Simulation summary

DFT-r2SCAN run on Sc2ZnSb4 (space group P-4m2) finished: a-axis lattice constant = 4.177 angstrom, unit cell dimension c = 9.770 angstrom, ρ_calc = 6.258 g/cm^3, avg. NN distance rNN = 2.860 angstrom, minimum distance from Sb to its nearest neighbors = 2.643 angstrom, largest Sb–ligand distance in the first coordination shell = 3.144 angstrom
DFT-PBEsol run on B3AlNAs3 (space group P3m1) finished: min. optical phonon freq. at Γ (imag. as negative) = -233.3 cm⁻¹
PBE0 run on HfNb2WO10 (space group P4), at a pressure of 10 GPa finished: computed lowest direct band-gap energy E_dir = 4.080 eV, median optical transition energy = 9.591 eV
HISS run on C12H14Ru (space group P2_12_12_1) finished: computed lowest direct band-gap energy E_dir = 4.429 eV
DFT-HSE06 run on BaPbSn2O6 (space group Pmm2) finished: computed lowest direct band-gap energy E_dir = 3.304 eV
DFT (LDA) run on C18H16O4S2 (space group P2_1/c), at a pressure of 2 GPa finished: hole effective mass (harmonic mean over directions) = 1.799 m_e
r2SCANh run on Ni2SiO4 (space group Fd-3m), -1.5% [111] uniaxial strain finished: computed bandgap energy = 3.87 eV
CHGNet 0.3.0 (machine-learned potential) run on Hf4TiAl3 (space group Fmmm), biaxial ε∥ = +4.5%, (001) plane finished: total energy per atom referenced to zero strain = 24.54 meV per atom, mean in-plane stress σ∥ (positive = tensile) = 4.524 GPa
DFT-HSE06 run on Ag6CdGa (space group P4/mmm) (remark: without LO-TO splitting) finished: ω_max(Γ) = 152 cm⁻¹
DFT (LDA) run on CBrN (space group P4/nmm), at a pressure of 1 GPa (remark: without LO-TO splitting) finished: ω_max(Γ) = 2209 cm⁻¹; vs experiment: CBrN (Pmmn) at ambient pressure: highest zone-centre phonon = 2190 cm⁻¹ (polycrystal, 78 K, Raman)
MS1 run on AlTa3 (space group Immm) finished: atomic volume = 17.3 Å3/atom
DFT (LDA) run on Zn2SnTe4 (space group I-42m) finished: computed bandgap energy = 0.00 eV
r2SCAN+D3(BJ) run on Hf2SnS4Te2 (space group P3m1), biaxial ε∥ = -1.6%, (0001) plane finished: a-axis lattice constant = 3.688 angstrom, unit cell dimension c = 18.90 angstrom, ρ_calc = 6.409 g/cm^3, avg. NN distance rNN = 2.620 angstrom, minimum distance from S to its nearest neighbors = 2.511 angstrom, largest S–ligand distance in the first coordination shell = 2.583 angstrom
rSCAN run on Sn2GePb5 (space group Amm2) (remark: doubtful: it includes the strain energy of another functional's geometry) finished: ΔHf = 0.17 eV per atom
MACE-MPA-0 (machine-learned potential) run on W3ReMn8 (space group P3m1) finished: ΔHf = -0.16 eV per atom
DFT-r2SCAN run on Ti4ZnRh (space group P4/nmm), at a pressure of 16 GPa finished: atomic volume = 14.3 Å3/atom
HSE12 run on Sc3GeN (space group Pm-3m), at a pressure of 3 GPa finished: atomic volume = 15.9 Å3/atom
r2SCAN+D3(BJ) run on Sb2PTe3 (space group Cm), -1% uniaxial strain along [001] finished: atomic volume = 30.1 Å3/atom
PET-OMat-S (machine-learned potential) run on ZrV2Te4 (space group C2/m) (remark: not the ground state; without LO-TO splitting) finished: ω_max(Γ) = 205 cm⁻¹
DFT-PBEsol run on ordered Ti0.5Zr0.5O2 (space group C2/m), -1.5% [001] uniaxial strain (remark: doubtful) finished: electron effective mass = 3.65 m_e
DFT-PBEsol run on Hf2Ir2Co2ZnIn (space group P-4m2) finished: electronic DOS in a window of about ±0.2 eV centered on the Fermi energy = 0.376 states/eV per atom, DOS spin polarization near EF = 67.17 %, highest spin magnetic moment among all atomic sites = 0.614 μB
r2SCAN+rVV10 run on WRe2S2Se2Te2 (space group P3m1) finished: ρ_calc = 8.976 g/cm^3, avg. NN distance rNN = 2.536 angstrom, a-axis lattice constant = 3.266 angstrom, unit cell dimension c = 41.39 angstrom, mean bond length between the Re site and its 6 nearest neighbours = 2.613 angstrom
DFT-r2SCAN run on Au8Ag3 (space group C2/m), +3% biaxial strain parallel to (001), zero out-of-plane strain finished: avg. NN distance rNN = 2.923 angstrom, minimum distance from Ag to its nearest neighbors = 2.928 angstrom, largest Ag–ligand distance in the first coordination shell = 3.005 angstrom
PET-OMAD-S (machine-learned potential) run on Pt7Si (space group Fm-3m) finished: longitudinal wave speed cL in a polycrystal = 4.034 km/s, polycrystalline transverse sound velocity = 1.591 km/s, Debye characteristic temperature from elastic data = 219.0 K
DFT-PBEsol run on ordered RbAu3Sn0.5Si0.5 (space group R3m) finished: electronic DOS in a window of about ±0.2 eV centered on the Fermi energy = 0.203 states/eV per atom
DFT-r2SCAN run on CsAgSe (space group Cmcm) finished: B0 = 14 GPa
DFT-PBEsol run on Nb2WHfO8 (space group Cmmm) finished: min. optical phonon freq. at Γ (imag. as negative) = 78.56 cm⁻¹
rMS-RPBEl run on Zr2Ta3Cr (space group R-3m) finished: electronic DOS in a window of about ±0.2 eV centered on the Fermi energy = 1.440 states/eV per atom
DFT-PBEsol run on stannite Cu2HgGeS4 (space group I-42m), biaxial ε∥ = +1%, (100) plane finished: computed bandgap energy = 0.00 eV; vs experiment: unstrained Cu2HgGeS4 (high-temperature orthorhombic, Pmn21): band gap = 1.6 eV
SevenNet-0 (machine-learned potential) run on In4GaN4Bi (space group R3m) finished: B0 = 67 GPa
DFT-HSE06 run on K8AgAuBr6 (space group Immm) finished: atomic volume = 38.4 Å3/atom
rSCAN run on MoPt3 (space group Pm-3m) finished: computed bandgap energy = 0.00 eV